First-principles data

sodium indium tungstate (P2/c) by DD-r²SCANH with spin-orbit coupling → calculated energy gap 5.79 eV
CuCdAlS3(011) slab (C2221) by HSE06, as a correction to r²SCAN+rVV10 → E_vac − E_VBM (HSE06) 6.24 eV, electron affinity χ calculated with HSE06 3.76 eV
Ru2Ir(130) slab (Cmcm) by r²SCAN+rVV10 → surface energy σ 3.58 J/m²
ordered Ga0.5Al0.5Sb (R3m), chromium substitutional on gallium (Cr_Ga) by r²SCAN, against HSE06's band edges → acceptor energy level EA measured from the top of the valence band 0.38 eV, depth of the deepest CTL from the closest band edge 0.38 eV
La2Pd4Al3 (Cmce) by r2SCAN → shear modulus G 31 GPa, E-modulus 84 GPa
Hf3Pd4As4 (Pm) by r2SCAN → bulk modulus K 137 GPa
Ga7Sb(BF4)8 (I-42m) by r2SCAN → formation energy -2.54 eV/atom
EuPd3O4 (Pm-3n) by r2SCAN → bulk modulus K 183 GPa
LiAgTiF6 (P-31c) by DD-r²SCANH with spin-orbit coupling → calculated energy gap 6.43 eV
BaZnSbF (P4/nmm) by r²SCAN+rVV10 → mean atomic volume 23.7 Å³/atom [measured: volume = 24.08 Å³/atom (293 K, diffraction)]
Ag8Al7O12(AsO4) (P1) by r²SCANh → formation energy -1.93 eV/atom
cubic dicalcium stannide (Fm-3m) by r²SCAN+rVV10 → magnetization M 0.00 μB/atom
Zn2GeSe4(101) slab (I-42m) by r²SCAN+rVV10 → semilocal IP 6.11 eV, electron affinity Eea calculated with a semilocal XC functional 4.13 eV
BaVWO6 (C2/c) by r²SCAN+U → calculated Eg^dir 1.35 eV
Zn16SnSi16Sb31 (C2), (31-1) surface by r2SCAN → surface energy σ 0.68 J/m²
Y2Al3Si4(101) slab (Cmce), slab: large by the study of adsorption in BEEF-vdW (on RPBE's structures) → BEEF-vdW ensemble spread of the H* binding energy 0.09 eV, BEEF-vdW ensemble spread of the S* binding energy 0.17 eV, spread of the difference between the H* and S* binding energies across the BEEF-vdW ensemble 0.15 eV
Ba(BrO3)2 (C2/c) by HSE06 → magnetization M 0.00 μB/atom
SiH2 (Cmcm) by HSE06 → magnetization M 0.00 μB/atom
La5Ge3 (P63/mcm) by r2SCAN → formation energy -0.82 eV/atom
Ni3Rh2 (Immm) by r2SCAN → site magnetic moment (max.) 0.97 μ_B, magnetization 0.86 T, magnitude of the spin polarization at the Fermi level 62 %, energy advantage of parallel spin alignment over the best alternative arrangement 52 meV per magnetic atom
Sm2Ti2O7 (Fd-3m) by PBEsol (remark: 4f levels left out) → calculated energy gap 2.88 eV [measured: band gap = 3.5 eV]
In7TiV8O32 (C2/m) by HSE06 → mass density 4.55 g/cm^3, energy above the convex hull of competing phases 26 meV atom⁻¹
Ta5N6 (P63/mcm), isolated Hf impurity by r2SCAN → enthalpy of dissolution per Hf atom -3.65 eV, enthalpy of solution of Hf at saturation -0.64 eV, relaxation volume of the Hf solute 2.1 Å³
La2CuS4 (P21/c) by r2SCAN → r2SCAN electronic dielectric constant 7.62